At the DFT-HSE06 level, cubic AlWMo2 in Fm-3m shows a B0 of 248 GPa.

At the Stillinger-Weber (force field) level, rhombohedral Hg7Se6Te in R3m (at 2 gigapascals) shows a V/N of 27.8 Å³ per atom.

According to PET-OMAD-S (machine-learned potential), SiGe9 in I-4m2 (-1.6% uniaxial strain along [110]) has a V/N of 22.3 Å³ per atom.

At the DFT-PBEsol level, tetragonal CuNi2Co in P4/mmm (fixed CoPt2Cu cell) (remark: without LO-TO splitting) shows an ω_max(Γ) of 194 cm⁻¹.

Experimentally, CdS (F-43m) has a highest zone-centre phonon of 246 cm⁻¹ (film, 4.1 nm, 100 K, in situ resonant Raman). According to DFT-r2SCAN, rhombohedral cadmium monosulfide in R3m (remark: without LO-TO splitting) has an ω_max(Γ) of 296 cm⁻¹.

According to SevenNet-l3i5 (machine-learned potential), orthorhombic Ru3CoMo4W2 in Amm2 has a θD from elastic constants of 336.4 K.

At the rVV10 level, monoclinic V2MgCl6 in C2/m (remark: not the ground state; without LO-TO splitting) shows an ω_max(Γ) of 312 cm⁻¹.

According to vdW-DF3-opt1, tetragonal Al3CoPt2 in P4/mmm (under uniaxial strain of +1.5% in the [110] direction) (remark: without LO-TO splitting) has an ω_max(Γ) of 344 cm⁻¹.

In the lab, Zr2CS (P63/mmc) shows a band gap of 0 eV (211 MAX phase, hexagonal, metallic, no gap). According to mBEEF, zirconium sulfocarbide MAX phase has a calculated VBM–CBM gap of 0.00 eV.

According to DFT-PBEsol, rhombohedral Al2PAs in R3m ((0001)-plane biaxial strain: +2.25%, cell clamped out of plane) has an E_strain of 12.62 meV/atom and a mean in-plane stress (negative in compression) of 3.989 GPa.

According to DFT-PBEsol, rhombohedral PtCaF in R-3m has a second-order elastic constant C44 of 11.74 GPa, a Voigt-Reuss-Hill Poisson ratio ν_VRH of 0.386, a longitudinal wave velocity of the polycrystalline aggregate of 3.999 km/s, an aggregate shear-wave velocity VS of 1.725 km/s and a θD from elastic constants of 219.5 K.

At the GFN1-xTB (tight binding) level, hexagonal boron nitride in P-6m2 (under uniaxial strain of -1.5% in the [1-100] direction) shows an E_strain of 5.095 meV/atom and a longitudinal stress in uniaxial tension (+) or compression (−) of -11.80 GPa.

According to DFT-r2SCAN, ZrVSi in P4/nmm has a formation energy per atom of -0.81 eV per atom.

According to r2SCAN+rVV10, IrPt3 in I4/mmm has a calculated VBM–CBM gap of 0.00 eV.

At the SG4 level, Cd2Zn2S3Te in R3m (-1% biaxial strain in the (0001) plane) shows an E_strain of 1.697 meV/atom and a mean in-plane stress (negative in compression) of -0.989 GPa.

At the DFT (LDA) level, CsCuC2 in P4/mmm (remark: doubtful) shows a direction-averaged hole mass mh (harmonic mean) of 0.674 mₑ.